Simulation summary

Task: estimate the PBEsol result for CoPtRu2Al4 (P4mm) (remark: without LO-TO splitting).
Answer: top zone-centre optical mode 388 1/cm

Task: estimate the SevenNet-0 (machine-learned potential) result for Cd7MgS6Se2 (P3m1) (remark: without LO-TO splitting).
Answer: top zone-centre optical mode 327 1/cm

Task: estimate the PET-OMat-S (machine-learned potential) result for CaNiSi3 (Cmmm) (remark: without LO-TO splitting).
Answer: top zone-centre optical mode 462 1/cm

Q: What does PBEsol give for HfTi2Cu (P4/mmm) (remark: without LO-TO splitting)?
A: The top zone-centre optical mode is 229 1/cm.

Q: What does PET-OMat-S (machine-learned potential) give for RuPt2Ni2Ga5 (P4mm) (remark: without LO-TO splitting)?
A: The top zone-centre optical mode is 237 1/cm.

Task: estimate the PET-OMat-S (machine-learned potential) result for AgCuIn4 (C2/m) (remark: without LO-TO splitting).
Answer: top zone-centre optical mode 142 1/cm

Q: What does SevenNet-l3i5 (machine-learned potential) give for IrPtAg2Al4 (P4mm) (remark: without LO-TO splitting)?
A: The top zone-centre optical mode is 385 1/cm.

Task: estimate the rev-vdW-DF2 result for α-cristobalite GeO2 (P41212) (remark: without LO-TO splitting).
Answer: top zone-centre optical mode 837 1/cm
As measured, GeO2 (rutile-type, P42/mnm) has a highest zone-centre phonon of 873 cm⁻¹ (300 K, micro-Raman spectroscopy).

Task: estimate the r2SCAN+D3(BJ) result for C18H10Cl2O2S2 (P-1) (-1.2% uniaxial strain along [100]) (remark: without LO-TO splitting).
Answer: top zone-centre optical mode 3213 1/cm

Task: estimate the PBEsol result for BaSr3Pd (I4mm) (remark: without LO-TO splitting).
Answer: top zone-centre optical mode 135 1/cm

Task: estimate the PBEsol result for GaAl5P6 (P31m) (+0.5% uniaxial strain along [11-20]) (remark: without LO-TO splitting).
Answer: top zone-centre optical mode 433 1/cm

Q: What does rVV10 give for Sn6H16O4P2 (P-1) (remark: without LO-TO splitting)?
A: The top zone-centre optical mode is 3180 1/cm.

Q: What does PBEsol give for PtAg6 (I4/mmm) (remark: without LO-TO splitting)?
A: The top zone-centre optical mode is 184 1/cm.

Task: estimate the EAM (force field) result for PdNi5 (C2/m) (remark: without LO-TO splitting).
Answer: top zone-centre optical mode 297 1/cm

Q: What does PBEsol give for Cd5ZnS2Te4 (P3m1) (remark: without LO-TO splitting)?
A: The top zone-centre optical mode is 302 1/cm.

Q: What does PET-OMat-S (machine-learned potential) give for Ti2MnIr2PdMg2 (P-4m2) (remark: without LO-TO splitting)?
A: The top zone-centre optical mode is 329 1/cm.

Task: estimate the vdW-DF-cx result for Ir2HgGa (Fm-3m) (remark: without LO-TO splitting).
Answer: top zone-centre optical mode 182 1/cm

Task: estimate the MACE-MPA-0 (machine-learned potential) result for CdCr2Te4 (Fd-3m) (remark: without LO-TO splitting).
Answer: top zone-centre optical mode 263 1/cm

Q: What does PET-MAD-S 1.6 (machine-learned potential) give for Rb2Ag2ZrSe4 (C222) (remark: without LO-TO splitting)?
A: The top zone-centre optical mode is 273 1/cm.

Task: estimate the MACE-MPA-0 (machine-learned potential) result for BaGa2B2Se7 (R32) (remark: without LO-TO splitting).
Answer: top zone-centre optical mode 677 1/cm

Task: estimate the PBEsol result for Sc2PSbO8 (Cmmm) (remark: without LO-TO splitting).
Answer: top zone-centre optical mode 807 1/cm

Task: estimate the PET-MAD-S 1.6 (machine-learned potential) result for AlTiPt6 (P4/mmm) (remark: without LO-TO splitting).
Answer: top zone-centre optical mode 268 1/cm

Q: What does SevenNet-0+D3(BJ) (machine-learned potential) give for Pb2ZnO3 (P-3m1) (remark: without LO-TO splitting)?
A: The top zone-centre optical mode is 408 1/cm.

Q: What does PBEsol give for ScCdGa (P-6m2) (remark: without LO-TO splitting)?
A: The top zone-centre optical mode is 208 1/cm.